[r²SCAN+rVV10] ordered Ta0.5Nb0.5P (space group Pmm2), ε_[010] = +2%, uniaxial (remark: doubtful): density of electronic states g(E) within roughly 0.2 eV on either side of the Fermi level = 0.093 states/eV per atom
[DFT-PBEsol] TiSnSe (space group P3m1): calculated energy band gap = 0.0 eV
[DFT-PBEsol] TaNbCN (space group R-3m), R-3m order with 25% unlike pairs: average volume per atom = 11 Å^3/atom
[r²SCAN+D3(BJ)] β-BiI (space group C2/m): calculated energy band gap = 1.0 eV; vs lab value: band gap 0.14 eV (ARPES on cleaved)
[MACE-MPA-0 (machine-learned potential)] zirconium diarsenide (space group Pnma): average volume per atom = 19 Å^3/atom; vs lab value: volume 18.87 Å³/atom (diffraction)
[DFT-r2SCAN] ordered NbAs0.5P0.5 (space group Cc): lattice constant a = 9.611 Å, lattice constant b = 9.611 Å, c lattice constant = 6.274 Å, mass per unit volume = 7.237 g/cc, mean nearest-neighbour distance = 2.558 Å, cell angle beta (conventional cell) = 112.5 °
[HSE06@PBE] lanthanum yttriate (space group P3m1): calculated energy band gap = 5.8 eV
[DFT-PBE] lithium osmate (space group R-3c), (0001) in-plane biaxial strain of +1.5%: average volume per atom = 10 Å^3/atom
[DFT-PBEsol] ordered Hg0.5Zn0.5S0.5Se0.5 (space group R3m), ε = -3.6% along [0001], all other strain components zero (remark: without LO-TO splitting): highest phonon wavenumber at q = 0 (without LO–TO splitting) = 286 cm-1
[GW (G₀W₀@LDA)] ordered In0.5Ga0.5P (space group P3m1), (0001) in-plane biaxial strain of -1.6%: calculated smallest direct gap = 1.176 eV; vs lab value: unstrained In0.5Ga0.5P (alloy, F-43m): band gap 1.98 eV
[DFT-PBE] MgGaAlO4 (space group Imma), (001) in-plane biaxial strain of -2%: elastic strain energy = 6.096 meV per atom, direction-averaged in-plane stress σip (positive for tension) = -4.701 GPa
[GW (G₀W₀@PBE)] zinc-blende Si0.5Ge0.5, (001) in-plane biaxial strain of -1.5%: calculated energy band gap = 0.8 eV; vs lab value: Si0.5Ge0.5 (alloy, amorphous): optical gap 1.43 eV (film, hydrogenated a-Si,Ge:H, about 50 at.% Ge, magnetron sputtered, Tauc plot)